When Zr3Hg (space group Pm-3n) is calculated with GGA-PBEsol, the volume is 21.0 Å³/atom. Experimentally, it has a volume of 21.48 Å³/atom (diffraction).
We ran SevenNet-0 (machine-learned potential) on lanthanum tantalate (space group #15) and found that its volume is 14.1 Å³/atom. Measurements on LaTaO4 (Cmc21) find a volume of 13.70 Å³/atom (diffraction).